Calculated properties

monoclinic TaMgLaSrO6 [Pc] was studied in HSE06, where its calculated min. direct gap equals 5.82 eV and its calculated E_g (with SOC) equals 5.77 eV. Within r²SCANh, tetragonal CuAg2SbS4 [I-42m] is found to have a calculated min. direct gap of 0.74 eV, a calculated E_g (with SOC) of 0.72 eV, a D_calc of 4.91 g/cm^3 and a decomposition energy ΔE_d (compound minus competing phases) of 24 meV atom⁻¹. Within HSE06, triclinic lithium ditungstate [P-1] is found to have a calculated min. direct gap of 5.20 eV. As measured, it has a band gap of 4.03 eV (powder, UV-Vis diffuse reflectance). monoclinic aluminum sulfide [Cc] was studied in HSE06, where its calculated min. direct gap equals 3.54 eV. When Al2S3 (P61) is measured, the band gap is 4.1 eV. Ba3V2O8 [R-3m] was studied in HSE06, where its calculated min. direct gap equals 5.57 eV and its calculated E_g (with SOC) equals 5.38 eV. In experiments on it, the optical gap is 3.57 eV (powder, diffuse reflectance edge). orthorhombic TiCa7N6 [Ibam] was studied in HSE06, where its calculated min. direct gap equals 2.50 eV. Within HSE06, orthorhombic MoMg3N4 [Pmn21] is found to have a calculated min. direct gap of 4.41 eV, a D_calc of 3.67 g/cm^3 and a decomposition energy ΔE_d (compound minus competing phases) of -42 meV atom⁻¹. monoclinic InBaF5 [P21/c] was studied in HSE06, where its calculated min. direct gap equals 7.23 eV.